ordered Cd0.75Hg0.25S0.25Te0.75 (Pm), external pressure of 3 GPa by PET-OMat-S (machine-learned potential) (remark: without LO-TO splitting) -> highest-frequency Γ mode without LO–TO splitting 253 cm^-1
L10 FePt (P4/mmm) by MEAM (force field) (remark: without LO-TO splitting) -> highest-frequency Γ mode without LO–TO splitting 224 cm^-1
CuIn3P2Te2 (P-4m2) by PET-MAD-S 1.6 (machine-learned potential) (remark: without LO-TO splitting) -> highest-frequency Γ mode without LO–TO splitting 304 cm^-1
Cd2Zn3Se3TeS (Cm) by GGA-PBEsol (remark: without LO-TO splitting) -> highest-frequency Γ mode without LO–TO splitting 294 cm^-1
CaCo2SiGa (I4mm) by MACE-MPA-0 (machine-learned potential) (remark: without LO-TO splitting) -> highest-frequency Γ mode without LO–TO splitting 322 cm^-1
PbBrI (R-3m), external pressure of 2 GPa by SevenNet-0+D3(BJ) (machine-learned potential) (remark: without LO-TO splitting) -> highest-frequency Γ mode without LO–TO splitting 131 cm^-1
Ca2BiSb2 (Immm) by PET-MAD-S 1.6 (machine-learned potential) (remark: without LO-TO splitting) -> highest-frequency Γ mode without LO–TO splitting 175 cm^-1
La2BiO2 (I4/mmm), (001) in-plane biaxial strain of +1.6% by r²SCAN (remark: without LO-TO splitting) -> highest-frequency Γ mode without LO–TO splitting 412 cm^-1
orthorhombic SiS2, +3% uniaxial deformation along [100] by r2SCAN+D3(BJ) (remark: without LO-TO splitting) -> highest-frequency Γ mode without LO–TO splitting 625 cm^-1 [observed: unstrained SiS2 (bulk chain structure of edge-sharing tetrahedra, Ibam): highest zone-centre phonon 630 cm⁻¹ (Raman)]
Te4Sb3AsCl4 (Cm), (001) in-plane biaxial strain of -3% by rVV10 (remark: without LO-TO splitting) -> highest-frequency Γ mode without LO–TO splitting 202 cm^-1
Ti4CN2O (P2/m) by MACE-MPA-0 (machine-learned potential) (remark: without LO-TO splitting) -> highest-frequency Γ mode without LO–TO splitting 624 cm^-1
SrCu (R-3m), uniaxially strained by -3% along [0001], zero transverse strain by SevenNet-l3i5 (machine-learned potential) (remark: without LO-TO splitting) -> highest-frequency Γ mode without LO–TO splitting 201 cm^-1